HSEsol predicts that cubic perovskite MoSrO₃ has a calculated band gap of 0.00 eV.

rVV10 gives PdZrS₄ (P2/m) ((100) biaxial strain, ε = -1.2%) an energy relative to the unstrained cell of 2.416 meV/atom and a mean in-plane stress, positive in tension of -1.549 GPa.

rSCAN predicts that a freestanding sheet of SnGeO₄ (-1.6% uniaxial strain along the shortest lattice vector) has an ionization energy of 9.02 eV.

GGA-PBE predicts that MgGeSi₂As₄ (I4̄) has a density of states within about 0.2 eV of the Fermi level of 0.233 states/eV per atom.

HSE06@PBE gives Al₃Ga₃P₄As₂ (Pmm2) (uniaxial strain ε = +1% along [010]) a calculated smallest direct gap of 2.100 eV.

DFT-LDA predicts that wurtzite GaN (P6₃mc) (at the lattice parameters of AlN) has a shear modulus (Hill average) of 108.6 GPa, a Young's modulus (Hill average) of 290.7 GPa, an elastic constant C11 of 456.8 GPa, an elastic constant C12 of 241.3 GPa and an elastic constant C13 of 202.5 GPa. Measurements on unstrained GaN (P63mc) find a shear modulus of 120 GPa (isotropic average), a Young's modulus of 295 GPa (nanoindentation) and a C13 of 106 GPa (single crystal, 300 K). Measurements on unstrained GaN (wurtzite, P63mc) find a C11 of 373 GPa (300 K) and a C12 of 145 GPa (single crystal, bulk).

r2SCANh predicts that BeCd₂Se₃ (P3m1) has a calculated smallest direct gap of 2.090 eV.

DFT-LDA gives CdSiS2 (P-6m2) a shear modulus (Hill average) of 14.87 GPa, a Young's modulus (Hill average) of 41.44 GPa, an elastic constant C11 of 82.38 GPa, an elastic constant C12 of 74.23 GPa, an elastic constant C13 of 30.91 GPa and an elastic constant C33 of 147.9 GPa.

GGA-PBE predicts that SnSi₂C₃ (P3m1) has a calculated band gap of 0.00 eV.

SevenNet-l3i5 (machine-learned potential) predicts that NbTa₃Hf₂N₆ (P6̄m2) has a volume of 11.1 Å³/atom.

GGA-PBE gives Ti₂CaBaO₆ (Imm2) a formation energy of -3.09 eV/atom.

WC gives Cd₃ZnO₄ (Pm3̄m) a density of states within about 0.4 eV of the Fermi level of 0.051 states/eV per atom.